As measured, CdCr2O4 (Fd-3m) has a volume of 11.34 Å³/atom (diffraction). cubic spinel CdCr$_2$O$_4$ was studied in GGA-PBEsol, where its atomic volume equals 11.2 Å³/atom.